According to HSE06 hybrid DFT, GeSi2O6 (C222) (-2.25% biaxial strain in the (001) plane) has a calculated smallest direct gap of 6.555 eV.

At the DFT-LDA level, Pb2ZrTiO6 (Pmm2) (+0.75% biaxial strain in the (010) plane) shows a calculated smallest direct gap of 2.187 eV.

According to GGA-PBEsol, SmOCl (P4/nmm) (+1.6% biaxial strain in the (110) plane) has a magnetic moment per atom of 1.67 μB/atom.

At the r2SCAN meta-GGA level, HgGa₂S₄ (Aem2) shows a calculated density of 4.870 g/cm^3, a mean NN distance of 2.303 Å, a cell length a of 7.868 Å, a lattice constant b of 7.690 Å and a c of 10.56 Å. Measurements on HgGa2S4 (defect chalcopyrite, I-4) find a density of 5 g/cm³.

At the MACE-MPA-0 (machine-learned potential) level, Nb2Cd3Sb4 (P-43m) shows a formation enthalpy of 0.16 eV/atom.

At the r2SCAN meta-GGA level, MgAlCH (P4/mmm) (under uniaxial strain of -0.75% in the [110] direction) shows a cell volume per atom of 9.8 Å³ per atom.

According to PBE+D3(BJ), ordered WNbSe₃.₅Te₀.₅ (Pm) (+1.5% equibiaxial strain in (001)) has an electronic DOS in a window of about ±0.4 eV centered on the Fermi energy of 0.462 states/eV per atom, an E_strain of 5.404 meV per atom and an average in-plane stress (σxx + σyy)/2 (tensile > 0) of 2.784 GPa.

According to GGA-PBE, ErCr₆In₆ (Cmmm) has a formation enthalpy of 0.21 eV/atom.

At the AM05 level, MgHfBi₂ (R-3m) shows an electronic DOS in a window of about ±0.2 eV centered on the Fermi energy of 0.370 states/eV per atom and a mean Fermi speed of 5.559 10⁵ m/s.

At the CHGNet 0.3.0 (machine-learned potential) level, CrTiCN (Cm) shows a cell volume per atom of 9.2 Å³ per atom.

According to GGA-PBEsol, ordered In₀.₂₅Al₀.₇₅As (Cm) (under uniaxial strain of -2% in the [001] direction) has a maximum distance from In to its first-shell neighbors of 2.623 Å and an average lateral strain of 0.544 %.

According to PET-MAD-S 1.6 (machine-learned potential), LaScSi2O7 (C2) (-3% biaxial strain in the (001) plane, other dimensions held) has an E_strain of 22.32 meV per atom and an average in-plane stress (σxx + σyy)/2 (tensile > 0) of -9.592 GPa.

At the r2SCAN meta-GGA level, Li8PbO6 (R-3) shows an electron band mass of 0.71 m₀.

At the r2SCAN meta-GGA level, Yb₂SO (P4/mmm) shows a cell volume per atom of 17.7 Å³ per atom.

According to HSE06@PBE, Sn₃HfF₁₀ (Pmmm) has a calculated E_gap of 3.34 eV.

According to GGA-PBEsol, ordered AlP₀.₄As₀.₄Sb₀.₂ (Imm2) has a bulk elastic modulus of 73 GPa.

At the GGA-PBEsol level, Hf2ZrTiO8 (P-42m) (-3% uniaxial strain along [110], other dimensions held) shows a uniaxial stress (+ tensile, − compressive) of -10.04 GPa.

According to DFT-LDA, sulvanite-type Cu₃NbS₄ has a formation enthalpy of -0.70 eV/atom.

At the PBEsol+U level, rutile GeO₂ (P4₂/mnm) (P = 4.5 GPa) shows a cell volume per atom of 9.2 Å³ per atom. Measurements on GeO2 (P42/mnm) at ambient pressure find a volume of 9.26 Å³/atom (diffraction).

At the DFT-LDA level, PdAl₂Sn₂ (P-3m1) shows a calculated density of 6.454 g/cm^3, a mean NN distance of 2.694 Å, a cell length a of 4.191 Å, a c of 6.730 Å and a mean distance between the tin site and the 7 closest atoms of 3.023 Å.

At the PBE+D3(BJ) level, ordered Ga₀.₅Al₀.₅P (P3m1) (+1% strain along [0001], no Poisson relaxation) shows an electron band mass of 0.29 m₀.

At the PET-OMat-S (machine-learned potential) level, YScN₂ (P4/mmm) (under uniaxial strain of -4.5% in the [100] direction) shows a frequency of the lowest Γ-point optical mode (negative values denote imaginary frequencies) of -179.5 cm⁻¹.

According to PBE+D3, AuZn2Ga2 (Ccc2) (-0.5% biaxial strain in the (010) plane) (remark: doubtful: the k-mesh, or the interpolation on it, may be too coarse) has an electronic DOS in a window of about ±0.2 eV centered on the Fermi energy of 0.304 states/eV per atom.

According to r2SCAN meta-GGA, In₂AsN (P-4m2) ((001) in-plane biaxial strain of -3%, no out-of-plane cell relaxation) (remark: doubtful) has an electronic DOS in a window of about ±0.2 eV centered on the Fermi energy of 0.115 states/eV per atom and an E_strain of 25.34 meV per atom.

According to DFT-LDA, NbMo₂N₃ (P-3m1) has an electronic DOS in a window of about ±0.4 eV centered on the Fermi energy of 0.423 states/eV per atom.

According to GGA-PBE, TaNbO₅ (Pm) has a calculated E_gap of 1.77 eV.

At the r2SCAN+D3(BJ) level, HgBr (I4/mmm) shows a calculated smallest direct gap of 2.869 eV.

According to GGA-PBEsol, Zn₂TiSnO₆ (R3) has a cell volume per atom of 10.9 Å³ per atom.

At the GGA-PBEsol level, BaCd₂P₂ (P-3m1) (P = 6 GPa) shows a cell volume per atom of 22.7 Å³ per atom.

According to DFT-LDA, ordered Sc₀.₅In₀.₅N (C2/m) (+1.5% equibiaxial strain in (001)) has a maximum distance from N to its first-shell neighbors of 2.345 Å and a strain along the (001) plane normal of -0.930 %.

At the r2SCAN meta-GGA level, antiperovskite Fe₃ZnN shows a calculated E_gap of 0.00 eV.

According to r2SCAN meta-GGA, TiSiC2 (P3m1) has a harmonic average of the effective mass of holes over crystal directions of 0.662 m₀.